Calculated properties

Experimentally, SiC (P63mc) has a band gap of 3.02 eV (6H). GW (G0W0 from PBE) gives 6H-SiC (started as P63mc (form 2)) a calculated electronic band gap of 2.9 eV.
r2SCAN predicts that Ti2WAl5 [P4/mmm] has a calculated electronic band gap of 0.0 eV.
When Sn (α, Fd-3m) at ambient pressure is measured, the band gap is 0.0 eV (300 K). PBEsol gives α-Sn [Fd-3m, #227] (at 0.5 GPa) a calculated electronic band gap of 0.0 eV.
Experiment gives unstrained AlN (wurtzite, P63mc) a band gap of 6.2 eV (300 K, direct). GW (G0W0 from PBE) predicts that 2H-AlN (+4.5% biaxial strain in the (0001) plane, other dimensions held) has a calculated electronic band gap of 4.7 eV.
When unstrained Al1 Cu1 (body-centered orthorhombic) is measured, the band gap is 0 eV (metallic, no gap). LAK predicts that Al1 Cu1 [P4/nmm, #129] (on the lattice of TiCu) has a calculated electronic band gap of 0.0 eV.
In the lab, CdS (P63mc) at ambient pressure shows a band gap of 2.4 eV (bulk). PBEsol gives wurtzite CdS [P63mc, #186] (at 1 GPa) a calculated electronic band gap of 1.1 eV.
HSEsol gives Na3As-type Li3P (-1% biaxial strain in the (11-20) plane) a calculated electronic band gap of 1.2 eV.
optB86b-vdW predicts that Rb2PdF6 [Fm-3m] has a calculated electronic band gap of 2.3 eV.
When unstrained InP (zincblende, F-43m) is measured, the band gap is 1.34 eV (300 K). GW (G0W0 from PBE) predicts that zinc-blende InP [F-43m] (+0.75% uniaxial strain along [001]) has a calculated electronic band gap of 1.3 eV.
When unstrained GeTe (R3m) is measured, the optical gap is 0.8 eV (crystalline, approximate absorption edge, probably Burstein-shifted above the true gap). PBE0@PBE predicts that alpha-GeTe [R3m] (+1% biaxial strain in the (0001) plane) has a calculated electronic band gap of 1.3 eV.
HSE06@PBE predicts that tetragonal BaWO4 has a calculated electronic band gap of 6.4 eV.
In the lab, CdSe (F-43m) shows a band gap of 1.7 eV (zincblende, 300 K). HSE06@PBE predicts that zinc-blende CdSe has a calculated electronic band gap of 1.4 eV.
In experiments on SrTe (Fm-3m), the smallest direct gap is 3.6 eV (optical spectroscopy). HSE03 predicts that NaCl-type SrTe has a calculated electronic band gap of 2.2 eV.
r2SCAN+D3(BJ) gives NaInSe2 [R-3m] (-3.6% biaxial strain in the (0001) plane, other dimensions held) a calculated electronic band gap of 1.4 eV.
PBEsol predicts that ordered AlAs0.5Sb0.5 [P-4m2, #115] (-1.2% uniaxial strain along [001]) has a calculated electronic band gap of 0.6 eV.
In the lab, SnS2 (P-3m1) shows a band gap of 2.2 eV (n-type). HSE06@PBE gives berndtite (SnS2) [P-3m1, #164] a calculated electronic band gap of 2.0 eV.
rSCAN gives antifluorite Na2Se [Fm-3m, #225] (+3% uniaxial strain along [001]) a calculated electronic band gap of 2.5 eV.
Measurements on unstrained Ag1 Al1 S2 (chalcopyrite, I-42d) find a band gap of 3.13 eV. PBE gives Ag1 Al1 S2 [P3m1, #156] (+1.5% uniaxial strain along [0001], other dimensions held) a calculated electronic band gap of 1.6 eV.
Experimentally, LiIO3 (P63) has a band gap of 4.37 eV (298 K). PBE0@PBE predicts that alpha-LiIO3 has a calculated electronic band gap of 5.3 eV.
GLLB-SC gives antifluorite Li2S [Fm-3m] (+1.5% biaxial strain in the (110) plane) a calculated electronic band gap of 5.9 eV.
HSE06@PBE gives Hg1 O2 Pb1 [R-3m, #166] (on the lattice of BaHgO2) a calculated electronic band gap of 2.5 eV.
In the lab, unstrained LaH2 (Fm-3m) shows a band gap of 0 eV (metallic, no gap). PBE+SOC predicts that fluorite-type LaH2 (+3% biaxial strain in the (001) plane) has a calculated electronic band gap of 0.0 eV.
In experiments on VC (Fm-3m), the band gap is 0 eV (NaCl type, a metal, no gap). PBEsol+SOC predicts that rock-salt VC has a calculated electronic band gap of 0.0 eV.
Experiment gives BeTe (F-43m) a band gap of 2.8 eV. HSE06 predicts that B3 BeTe has a calculated electronic band gap of 2.6 eV.